Simulation summary

Na3WO3F3 in R3 was studied in SOGGA11 (remark: doubtful: it includes the strain energy of another functional's geometry), where its formation energy equals -2.30 eV per atom. Within DFT-LDA, Na2ZrO3 in Cmmm is found to have a formation energy of -2.86 eV per atom. Measurements on Na2ZrO3 (C2/c) find a formation enthalpy of -1686 kJ/mol (powder, 298.15 K, hydrofluoric-acid solution calorimetry). Within vdW-DF2, tetragonal TiNbGe in I4/mmm (remark: doubtful: it includes the strain energy of another functional's geometry) is found to have a formation energy of -0.26 eV per atom. tetragonal Al₂GaY in P4/mmm was studied in HSE, where its formation energy equals -0.50 eV per atom. Within HSE, tetragonal AlInS₂ in I4/mcm is found to have a formation energy of -0.95 eV per atom. Within HSE, K2YbCl4 in I4/mmm is found to have a formation energy of -2.23 eV per atom. Within r²SCAN, orthorhombic Pd₃Ba₂P in Pmm2 is found to have a formation energy of -0.79 eV per atom. trigonal HgMg₂P₂ in P3m1 was studied in r²SCAN, where its formation energy equals -0.41 eV per atom. rhombohedral HfLu₂MgO₆ in R3̄ was studied in HSE, where its formation energy equals -3.45 eV per atom. Within MACE-MPA-0 (machine-learned potential), La2LuScO6 in P-6m2 is found to have a formation energy of -3.42 eV per atom. Within N12, cubic LuNaCs₂I₆ in Fm3̄m is found to have a formation energy of -1.37 eV per atom. tetragonal Ru₂RhTa in I4̄m2 was studied in GGA-PBEsol, where its formation energy equals -0.26 eV per atom.